Computed values

Formula & Symmetry & System & experiment & Method & Remark & Result \\
\hline
GaAlCo₂Fe₂Ti₂ & P-4m2 & on the lattice of Ti2Fe2Ir2AlGa & - & DFT-r2SCAN & - & B_0 133 GPa \\
NiVSi & Pnma & +1.2% uniaxial strain along [001] & - & DFT-PBEsol & - & cell volume per atom 11.9 Å³/atom \\
Co₄Mn₂SiGe & P4/mmm & - & - & DFT-PBEsol & - & cell volume per atom 11.0 Å³/atom \\
Lu₃Si₇ & Cmmm & - & - & DFT-r2SCAN & - & cell volume per atom 17.5 Å³/atom \\
GaYIn & P-62m & - & - & PET-MAD-S 1.6 (machine-learned potential) & - & E_f -0.63 eV per atom \\
CoMnGe & P6₃/mmc & -1.5% uniaxial strain along [11-20] & - & PBEsol+DMFT & - & maximum dynamically screened moment of a d shell in the paramagnetic state 2.720 Bohr magnetons; maximum instantaneous local moment of a d shell 3.071 Bohr magnetons \\
Al₄Ga₃InSe₈ & P3m1 & - & - & r2SCAN+D3(BJ) & - & m_e* 0.67 m0 \\
Co2Pd6Ni & Fmmm & -1.5% biaxial strain in the (001) plane & - & DFT-r2SCAN & - & longest center-to-vertex distance in the Pd coordination polyhedron 2.833 angstrom; ε_zz (z normal to the (001) plane) 1.912 % \\
ZrP₂O₆F₂ & P-3m1 & - & - & rev-vdW-DF2 & doubtful & m_e* 1.08 m0 \\
PtCoMnHf & Pmmm & +1% biaxial strain in the (001) plane & - & DFT-r2SCAN & - & density of states within about 0.2 eV of the Fermi energy 0.428 states/eV per atom; mean Fermi speed 4.223 10⁵ m/s; spin polarization near E_F -68.55 %; largest local magnetic moment (spin contribution) 3.602 Bohr magnetons \\
Ca2PtAu & Amm2 & +1.2% uniaxial strain along [100] & - & CHGNet 0.3.0 (machine-learned potential) & - & frequency of the lowest Γ-point optical mode (negative values denote imaginary frequencies) 44.93 cm⁻¹ \\
SnIn₃Ni₁₂ & P4/mmm & - & - & vdW-DF2 & - & magnetization M 0.00 μ_B/atom \\
Sc2Au2Ag3 & C2/m & on the lattice of Sc2Au2Zn3 & - & DFT-PBEsol & - & density of states within about 0.2 eV of the Fermi energy 0.677 states/eV per atom \\
MnSi (manganese monosilicide) & Pm-3m & - & MnSi (P213): volume = 11.82 Å³/atom (diffraction) & DFT (LDA) & - & cell volume per atom 10.4 Å³/atom \\
In₂Pd₄Zr₃ & P-3m1 & at 9 GPa & - & MACE-MPA-0 (machine-learned potential) & - & cell volume per atom 17.6 Å³/atom \\
Pb₂Y₅O₁₂ & C2/m & - & - & SevenNet-0 (machine-learned potential) & - & cell volume per atom 14.7 Å³/atom \\